compound & space group & case & functional & result & experiment \\
\hline
tetragonal CdBe₃O₄ & I4̄2m & - & r2SCAN+rVV10 & bulk modulus 185 GPa & - \\
hexagonal AlYN₂ & P6̄m2 & - & r²SCAN & mean electron effective mass 0.17 m_e & - \\
orthorhombic Zn₂MgSe₃ & Imm2 & - & GGA-PBEsol & computed smallest direct gap 1.605 eV & - \\
monoclinic GeSi₉ & Cm & uniaxial strain ∥ [010]: -2% & PET-MAD-S 1.6 (machine-learned potential) & volume 20.2 Å³/atom & - \\
Y3AlO6 & Cm & +1.2% biaxial strain in the (001) plane & HSE06@PBE & computed band gap 5.39 eV & - \\
hexagonal SnSeTe & P6₃mc & P = 1.5 GPa & DFT-LDA & density of states within about 0.2 eV of the Fermi level 0.565 states/eV per atom & - \\
tetragonal Sn₆LaCa & P4/mmm & - & GGA-PBE & density of states within about 0.2 eV of the Fermi level 0.465 states/eV per atom & - \\
tetragonal ZnLiPS₄ & I4̄ & P = 1 GPa & GGA-PBEsol & volume 20.2 Å³/atom & ZnLiPS4 (I-4) at ambient pressure: volume = 20.96 Å³/atom (diffraction) \\